Calculated properties

tetragonal InTlClBr [P4mm] by DFT-PBEsol (remark: without LO-TO splitting) -> highest zone-center phonon frequency 137 cm-1
rhombohedral ZnGeN2 [R3m], at 5 GPa by PET-MAD-S 1.6 (machine-learned potential) (remark: without LO-TO splitting) -> highest zone-center phonon frequency 824 cm-1; vs measured: ZnGeN2 (Pna21) at ambient pressure: highest zone-centre phonon = 785.9 cm⁻¹ (single crystal, polarized micro-Raman)
CaF2-type NiSi2, -2% biaxial strain in the (111) plane by SevenNet-l3i5 (machine-learned potential) (remark: without LO-TO splitting) -> highest zone-center phonon frequency 282 cm-1
tetragonal ordered Ta0.5Nb0.5C [P4/mmm], +0.75% uniaxial strain along [110] by PET-OMat-S (machine-learned potential) (remark: without LO-TO splitting) -> highest zone-center phonon frequency 573 cm-1